Calculated properties

Q: What does DD-r2SCANH give for tetragonal Ag2CdZrS4 in I-42m ((100) in-plane biaxial strain of -1.5%)?
A: The calculated bandgap is 2.67 eV.

Q: What does hybrid DFT (HSE06) give for rhombohedral BaCuZnIn in R3m?
A: The average volume per atom is 27.1 Å3/atom.

Measurements on unstrained Mg2Si (Fm-3m) find a highest zone-centre phonon of 266.9 cm⁻¹ (300 K, infrared-active TO mode).
Q: What does DFT (PBEsol) give for beta-magnesium silicide ((111) plane strained biaxially by +2%, remaining dimensions unchanged) (remark: without LO-TO splitting)?
A: The ω_max(Γ) is 276 cm^-1.

Q: What does DFT (PBEsol) give for tetragonal In3Sn in I4/mmm?
A: The E_f is -0.01 eV atom⁻¹.

Experimentally, Si0.5Ge0.5 (alloy, amorphous) has an optical gap of 1.45 eV (film, hydrogenated a-Si,Ge:H, about 50 at.% Ge, glow discharge, Tauc plot).
Task: estimate the DFT (PBEsol) result for hexagonal ordered Si0.5Ge0.5 in P-6m2 (+2.4% [0001]/[11-20] shear strain).
Answer: calculated bandgap 0.28 eV

Task: estimate the PET-OMAD-S (machine-learned potential) result for trigonal PbSn2Se2Te in P3m1.
Answer: minimum optical phonon frequency ω_min at the Γ point (imaginary modes negative) 32.30 cm^-1

Q: What does AM05 give for cubic Be5Pt in F-43m ((001) plane strained biaxially by -3.6%, remaining dimensions unchanged)?
A: The strain energy is 36.38 meV per atom and the mean in-plane stress σ∥ (positive = tensile) is -20.06 GPa.

Q: What does hybrid DFT (HSE06) give for trigonal ordered Ba0.5Sr0.5ZnOS in P3m1?
A: The calculated bandgap is 3.73 eV.

Q: What does DFT (r2SCAN) give for cubic PtBiS in P213?
A: The E_f is -0.36 eV atom⁻¹.

Task: estimate the MACE-MPA-0 (machine-learned potential) result for tetragonal ordered Hf0.5Zr0.5TiAs in I4mm.
Answer: Hill shear modulus 79.21 GPa, E_VRH 204.0 GPa, c11 214.7 GPa, c12 132.7 GPa, c13 114.2 GPa and c33 299.3 GPa

Q: What does PET-OMat-S (machine-learned potential) give for orthorhombic Ti3CN2 in Immm?
A: The minimum optical phonon frequency ω_min at the Γ point (imaginary modes negative) is 236.4 cm^-1.

Task: estimate the PET-MAD-S 1.6 (machine-learned potential) result for Cd2Be2SSe3 in Amm2 (remark: without LO-TO splitting).
Answer: ω_max(Γ) 510 cm^-1